Computed values

According to hybrid DFT (HSE06), LuNbO₄ (lutetium niobate) (space group P4/nbm, #125) has a theoretical least direct gap of 5.18 eV. At the hybrid DFT (HSE06) level, enargite-type Cu₃SbS₄ shows a theoretical least direct gap of 0.48 eV. Experimentally, Cu3SbS4 (famatinite, I-42m) has a band gap of 0.74 eV (298 K). According to r²SCAN+U+rVV10, Mn₂As₂O₇ (manganese pyroarsenate) (space group C2/m, #12) has a theoretical least direct gap of 2.33 eV. At the r²SCANh level, Pb₂ZnTeO₆ (space group R3̄, #148) shows a theoretical least direct gap of 3.47 eV, a density of 9.15 g/cm³ and an energy above competing phases of 34 meV/atom. According to hybrid DFT (HSE06), CsAsF₆ (cesium hexafluoroarsenate) (space group R3̄, #148) has a theoretical least direct gap of 8.32 eV, a density of 3.60 g/cm³ and an energy above competing phases of -282 meV/atom. At the r²SCAN+U level, Y₂ZnTiO₆ (space group P2₁/m, #11) shows a theoretical least direct gap of 3.81 eV. At the HSEsol level, CsLi₂Bi (space group Pmmn, #59) shows a theoretical least direct gap of 0.90 eV, a density of 4.57 g/cm³ and an energy above competing phases of -19 meV/atom. According to hybrid DFT (HSE06), KRe3O2N4 (space group Amm2) has a theoretical least direct gap of 1.11 eV. According to r²SCAN+D4, C₅H₇S₂Cl (space group C2/c, #15) has a theoretical least direct gap of 2.08 eV. At the DFT (r2SCAN) level, NaRhH4 (space group Cmcm) shows a theoretical least direct gap of 0.32 eV. At the HSEsol level, Sr₂SiSe₄ (space group Pnma, #62) shows a theoretical least direct gap of 3.36 eV and a density of 3.95 g/cm³. At the hybrid DFT (HSE06) level, Hf2Sn3O10 (space group C2/m) shows a theoretical least direct gap of 4.99 eV. At the hybrid DFT (HSE06) level, HfCl₂ (hafnium dichloride) (space group Pnma, #62) shows a theoretical least direct gap of 1.31 eV. At the r²SCAN+rVV10 level, K₂NaReH₆ (space group Fm3̄m, #225) shows a theoretical least direct gap of 0.58 eV. According to DFT-PBE, sulvanite copper niobium selenide has a theoretical least direct gap of 1.81 eV. In experiments on Cu3NbSe4 (P-43m), the smallest direct gap is 2.45 eV (powder, optical absorption). According to r²SCAN+rVV10, Cs₂CuNbSe₄ (space group Fddd, #70) has a theoretical least direct gap of 2.24 eV.